DFT (PBEsol) predicts that NbAs (I41md) has a C44 of 85.89 GPa.
r2SCAN meta-GGA predicts that Li2BrCl (Imma) has a volume per atom of 18 Å3/atom.
r2SCAN meta-GGA gives SnSi5Ge6 (Cm) a heat of formation of 0.0 eV atom⁻¹.
PBE+D3(BJ) predicts that In2Ga2SSe3 (P3m1) (-2% uniaxial deformation along [11-20]) has a softest optical mode frequency at q = 0 (negative if unstable) of 17.34 1/cm.
DFT (PBEsol) gives InS (P63mc) (remark: doubtful) a density of states within about 0.2 eV of the Fermi energy of 0.475 states/eV per atom and a mean carrier speed at the Fermi energy of 5.614 10⁵ m/s.
PW91 gives a free-standing 2D crystal of GeSe a calculated bandgap energy of 1.3 eV.
PBE+U gives Eu2Pt2In (C2/c) a cell length a of 10.31 Å, a lattice constant b of 5.960 Å, a c-axis length of 8.391 Å and an angle β between the conventional lattice vectors a and c of 103.9 degrees. Experimentally, Eu2Pt2In (C2/c) has a = 10.172 Å (X-ray diffraction, on the paper's own axes).
rev-vdW-DF2 predicts that Ge4S2SeTe (Pm) (ε_biax = -2% in the (001) plane) has a cell length a of 4.201 Å, a lattice constant b of 3.833 Å, a c-axis length of 11.40 Å, a density of 5.143 g cm⁻³, a mean nearest-neighbor separation of 2.535 Å and a minimum first-shell coordination distance d_min of Te of 2.766 Å.